Simulation summary

When Ba2Ga7Sn [P-4m2] is calculated with optPBE-vdW, the ΔHf is -0.5 eV per atom. We ran r2SCAN+D4 on C4H5F3O3 [#2] (at 1.5 GPa) and found that its atomic volume is 9 A^3/atom. Experimentally, C4H5F3O3 (P-1) at ambient pressure has a volume of 9.98 Å³/atom (100 K, diffraction). When Se3SnTe3Zr2 [#156] is calculated with r2SCAN+rVV10, the atomic volume is 29 A^3/atom. When CoV [Pm-3m] (+1% uniaxial strain along [110]) is calculated with PBEsol, the mass per unit volume is 7.805 g cm⁻³, the mean nearest-neighbor separation is 2.468 angstrom, the minimum distance from V to its nearest neighbors is 2.468 angstrom, the maximum distance from V to its first-shell neighbors is 2.484 angstrom and the average transverse strain is -0.359 %. When GeMo3Nb3Si [#146] is calculated with HISS, the atomic volume is 15 A^3/atom. When GeO2 [Pa-3] is calculated with AM05, the atomic volume is 9 A^3/atom. Experimentally, GeO2 (P42/mnm) has a volume of 9.26 Å³/atom (diffraction). We ran PBEsol on SO2 [Fdd2] (remark: doubtful) and found that its harmonic average of the effective mass of holes over crystal directions is 3.566 m_0. We ran PBEsol on Ca4Ni4Ga [C2/m] and found that its atomic volume is 20 A^3/atom. We ran RPA@r2SCAN on LaTlS2 [P2/m] (P2/m order with 67% unlike pairs) and found that its ΔE relative to the R-3m configuration is 228.5 meV/atom. We ran LDA on C23H11F5Te2S2 [P-1] and found that its ΔHf is -0.1 eV per atom. When Bi2GeSb2Te7 [#164] (-0.75% uniaxial strain along [11-20]) is calculated with rev-vdW-DF2, the atomic volume is 32 A^3/atom. When Ti2GaN [R-3m] is calculated with LDA, the calculated bandgap is 0.0 eV.